Simulation summary

CsCl-type RuAl
functional: DFT-PBEsol
volume: 13.2 Å³ per atom
observed: volume 13.39 Å³/atom (diffraction)

TiWGe [R3m]
functional: DFT-PBEsol
formation energy: 0.09 eV per atom

hcp Os, at 3 GPa
functional: DFT-r2SCAN
resistivity from phonons at 300 K (in the basal plane): 8.267 μΩ cm
resistivity from phonons at 300 K (along c): 5.494 μΩ cm
electron-phonon coupling constant λ: 0.429
electrons' mean free path at 300 K: 8.536 nm
observed: Os (P63/mmc) at ambient pressure: electron–phonon coupling constant 0.39 (by McMillan's formula); Os (hcp, P63/mmc) at ambient pressure: resistivity 9.09 μΩ cm (295 K); Os (hexagonal, P63/mmc) at ambient pressure: resistivity 9.5 μΩ cm (298 K)

AlPS4 [I-4]
functional: SCAN
electron effective mass: 0.84 electron masses

TaSbS2 [P-6m2]
functional: revPBE
remark: doubtful
mean Fermi velocity: 7.509 10⁵ m/s

zinc-blende GaAs [F-43m]
functional: GW (G₀W₀@PBE)
computed band gap: 1.31 eV
observed: band gap 1.42 eV (300 K, bulk)

rutile SnO2
functional: HSE06@PBE
computed band gap: 2.73 eV
observed: band gap 3.5 eV (approximate)

GeSi3 [P3m1], -0.5% uniaxial strain along [0001]
functional: DFT-r2SCAN
electron effective mass: 0.28 electron masses

hexagonal WC [P-6m2], +3% biaxial strain in the (0001) plane
functional: SevenNet-0 (machine-learned potential)
lowest optical phonon at the zone centre (negative if imaginary): 381.1 cm⁻¹

B2AsSb [R3m], +1.5% uniaxial strain along [0001]
functional: DFT-PBEsol
elastic constant C13: 32.34 GPa
elastic constant C33: 271.9 GPa
elastic constant C44: 88.89 GPa
energy relative to the unstrained cell: 2.992 meV/atom
uniaxial stress, positive in tension: 4.047 GPa
Poisson's ratio (Hill average): 0.158

ScAu2Al [Fm-3m]
functional: PET-OMAD-S (machine-learned potential)
shear modulus (Hill average): 25.80 GPa
Young's modulus (Hill average): 72.16 GPa
elastic constant C11: 139.9 GPa
elastic constant C12: 107.7 GPa
elastic constant C44: 35.39 GPa
Poisson's ratio (Hill average): 0.399

c-BN
functional: DFT-PBEsol
mean lattice thermal conductivity at 300 K: 899.8 W/(m K)
mean lattice thermal conductivity at 300 K with a single isotope of each element: 1903 W/(m K)
observed: thermal conductivity 6 W/(cm K) (cubic, 300 K)